InO4W in Cmmm, +1% (001) biaxial strain
functional: MS-PBEl
electronic DOS in a window of about ±0.2 eV centered on the Fermi energy: 0.197 states/eV per atom
E(ε) − E(0): 2.001 meV atom⁻¹
mean in-plane stress (negative in compression): 2.924 GPa

Ge4Si7Sn in P3m1
functional: DFT (PBEsol)
G_H: 45.60 GPa
VRH-averaged elastic modulus E: 114.5 GPa
elastic modulus C11: 141.1 GPa
elastic modulus C12: 52.95 GPa
elastic modulus C13: 38.08 GPa
elastic modulus C33: 163.8 GPa

Cs3F3O3W in R3
functional: DFT (r2SCAN)
elastic modulus C44: 14.04 GPa
highest Gamma-point phonon wavenumber of the calculated cell: 913.8 cm⁻¹
ν (Hill average): 0.371
longitudinal wave velocity of the polycrystalline aggregate: 2.927 km/s
speed of sound (shear waves, polycrystal): 1.327 km/s
θ_D from the mean sound velocity: 159.8 K

Br5CsIn4 in I4/m, keeping the CsIn4I5 lattice
functional: DFT (r2SCAN)
wavenumber of the lowest-lying optical phonon at the Brillouin zone centre (negative if imaginary): -39.50 cm⁻¹
one-third of the trace of the high-frequency dielectric tensor: 3.620
mean long-wavelength refractive index: 1.903

SnSTe in C2/m
functional: hybrid DFT (HSE06)
remark: doubtful: it includes the strain energy of another functional's geometry
formation energy: -0.22 eV per atom

IrRhW2 in P4/mmm
functional: DFT (LDA)
average volume per atom: 14.4 Å^3/atom

AgLi2PSe4 in I-42m
functional: DFT (PBEsol)
effective mass of electrons: 0.41 m₀

ScBi2SbS6 in P1, +2.4% uniaxial strain along [001]
functional: DFT (PBEsol)
E(ε) − E(0): 2.097 meV atom⁻¹
axial stress under uniaxial loading (tensile positive): 1.112 GPa

BRh in I4/mmm
functional: AM05
electronic DOS in a window of about ±0.4 eV centered on the Fermi energy: 0.421 states/eV per atom

ordered In0.4Al0.6As0.8Sb0.2 in Cm, keeping the In2Al3P4Sb lattice
functional: DFT (r2SCAN)
calculated direct band gap: 1.709 eV

ordered Mg0.5Zn0.5KHF2 in I4/mmm
functional: DFT (r2SCAN)
formation energy: -2.25 eV per atom

InN, -0.8% [11-20] uniaxial strain
functional: vdW-DF2
average volume per atom: 17.1 Å^3/atom
lab value: unstrained InN (P63mc): volume 15.39 Å³/atom (diffraction)

CuAlO2 in Pna21
functional: SevenNet-0 (machine-learned potential)
average volume per atom: 11.5 Å^3/atom
lab value: CuAlO2 (R-3m): volume 10.04 Å³/atom (diffraction)

BiCoS in Pmn21, +2.25% (010) biaxial strain, out-of-plane dimension fixed
functional: r2SCAN-L
calculated E_gap: 0.00 eV

SSeTeY2 in Imm2
functional: RS-DDH
calculated E_gap: 2.56 eV

Co2Ge2Ni in P3m1
functional: HSE03
wavenumber of the lowest-lying optical phonon at the Brillouin zone centre (negative if imaginary): 92.55 cm⁻¹